AlGaPAs [I212121, orthorhombic] was studied in LDA, where its volume equals 21.0 Å³ per atom.
WCu5 [P6322, hexagonal] was studied in EAM (force field), where its volume equals 12.5 Å³ per atom.
ordered Sc0.75In0.25N [P-43m, cubic] was studied in LDA, where its volume equals 14.2 Å³ per atom.
In6Se5S [Cm, monoclinic] was studied in rev-vdW-DF2, where its volume equals 29.3 Å³ per atom.
Within EAM (force field), FePd2Pt [Fmmm] is found to have a volume of 13.8 Å³ per atom.
Within MACE-MPA-0+D3(BJ) (machine-learned potential), 4H-CdI2 is found to have a volume of 35.2 Å³ per atom. When CdI2 (P3m1) is measured, the volume is 35.47 Å³/atom (diffraction).
Al5Ga3Te3Se3S2 [Pm] was studied in r2SCAN+D3(BJ), where its volume equals 26.2 Å³ per atom.
SnZnTeSe [R3m, rhombohedral] was studied in LDA, where its volume equals 26.6 Å³ per atom.
Within PBEsol, Pt3In2 [P63/mmc, hexagonal] is found to have a volume of 18.4 Å³ per atom.
Within PBEsol+D3(BJ), Sr2F3Cl [R3m, rhombohedral] is found to have a volume of 19.2 Å³ per atom.
Within PET-MAD-S 1.6 (machine-learned potential), SnSi2 [Imm2, orthorhombic] is found to have a volume of 24.7 Å³ per atom.
W4As3Te2I3 [Pm] was studied in PBE+D3(BJ), where its volume equals 22.9 Å³ per atom.
Within MACE-MPA-0 (machine-learned potential), Zn3CdGe2Si2O12 [P1] is found to have a volume of 9.4 Å³ per atom.
Within PBE, RbHg4As3 [P4/mmm] is found to have a volume of 27.6 Å³ per atom.
Janus SnSSe [P3m1] was studied in LDA, where its volume equals 23.1 Å³ per atom.
Within PBE, InGaScAlO6 [Cm, monoclinic] is found to have a volume of 12.2 Å³ per atom.
2H-WTe2 was studied in optB88-vdW, where its volume equals 27.2 Å³ per atom.
Within PBE+D3(BJ), BiSbSeTe2 [R3m, rhombohedral] is found to have a volume of 30.6 Å³ per atom.
ordered Hf0.5Ti0.5O2 [C2/m, monoclinic] was studied in SevenNet-0+D3(BJ) (machine-learned potential), where its volume equals 12.9 Å³ per atom.
Hf3Zr3SiC2N3 [Cm, monoclinic] was studied in PET-OMAD-S (machine-learned potential), where its volume equals 13.1 Å³ per atom.
SnGeSeTe [Pm, monoclinic] was studied in LDA, where its volume equals 26.2 Å³ per atom.
Within vdW-DF-cx, ordered CoSi0.5Ge0.5 [P21, monoclinic] is found to have a volume of 11.5 Å³ per atom.
Within MACE-MPA-0 (machine-learned potential), ordered ZnTe0.5S0.5 [P-4m2, tetragonal] is found to have a volume of 24.9 Å³ per atom.
Within PET-OMat-S (machine-learned potential), HfZrPt2Ge2 [P-4m2] is found to have a volume of 19.8 Å³ per atom.
RbK3Hg2O4 [Amm2] was studied in MACE-MPA-0 (machine-learned potential), where its volume equals 23.6 Å³ per atom.
B20-type RhGe was studied in PBE, where its volume equals 15.5 Å³ per atom. As measured, RhGe (Pnma) has a volume of 15.01 Å³/atom (diffraction).
Within PBE+D3(BJ), Se2S [C2, monoclinic] is found to have a volume of 23.9 Å³ per atom.
Ge3SnSi2N8 [C2, monoclinic] was studied in PBEsol, where its volume equals 11.3 Å³ per atom.
Within PBEsol, Fe3NiAs2 [Pmn21] is found to have a volume of 11.9 Å³ per atom.
Within PBEsol, Co4HfZrSi4 [Cmmm, orthorhombic] is found to have a volume of 13.1 Å³ per atom.
Zr2SO3 [Pmn21, orthorhombic] was studied in PBEsol, where its volume equals 11.8 Å³ per atom.
Within LDA, BiSbS3 [C2/m, monoclinic] is found to have a volume of 23.2 Å³ per atom.